Within PET-OMat-S+D3(BJ) (machine-learned potential), SrZrO3 (strontium zirconium trioxide) in Pnma (-1.5% uniaxial strain along [010]) is found to have a volume of 13.8 A^3/atom. Experiment gives unstrained SrZrO3 (Pnma) a volume of 13.79 Å³/atom (diffraction).

SiGe in R-3m (on the lattice of SiSn) was studied in DFT (PBE), where its ⟨dNN⟩ equals 2.607 angstrom and its mean distance between the germanium site and the 4 closest atoms equals 2.639 angstrom.